According to WC, In3Sb2As (I4/mmm) (+1.6% uniaxial strain along [110]) has a computed electronic band gap of 0.0 eV.
At the MGGAC level, ScAl6BAs8 (P3m1) shows a harmonic mean of the directional hole effective masses of 0.361 m₀.
At the LDA level, BaAsP2 (P-1) (remark: doubtful: it includes the strain energy of another functional's geometry) shows a heat of formation of -0.7 eV per atom.
According to HSE06, Al2SbBi (R-3m) has a heat of formation of 0.1 eV per atom.
According to MS2, Sc4Po3Te (Pm-3m) has a mean atomic volume of 27 A^3/atom.
At the PET-OMat-S (machine-learned potential) level, CoAu5 (Cmmm) (remark: not the ground state) shows a heat of formation of 0.1 eV per atom.
At the r²SCAN level, Ge5Si4C (Imm2) (+0.5% (001) biaxial strain) shows an average DOS within approximately ±0.2 eV of the Fermi level of 0.057 states/eV per atom, an energy difference ΔE with respect to the unstrained lattice of 0.516 meV/atom and an average of the two in-plane principal stresses (tension taken as positive) of 0.901 GPa.
According to r2SCAN+rVV10, Mn4C (Pm-3m) (using the Mn4N cell parameters) has an average DOS within approximately ±0.2 eV of the Fermi level of 0.913 states/eV per atom, a degree of spin polarisation around EF of -19.22 % and a maximum spin magnetic moment on a single atom of 4.034 Bohr magnetons.
According to r²SCAN, Ni3P (P6322) has a mean atomic volume of 12 A^3/atom. Measurements on Ni3P (I-4) find a volume of 10.98 Å³/atom (diffraction).
According to GFN1-xTB (tight binding), Ag3CuBr8 (R-3m) (at 4 GPa) has a mean atomic volume of 24 A^3/atom.
According to PBEsol, ordered CdS0.25Te0.75 (P3m1) has a mean atomic volume of 32 A^3/atom.
At the SevenNet-0 (machine-learned potential) level, Ba2AlAgO4 (P4/mmm) shows a compression modulus of 78 GPa.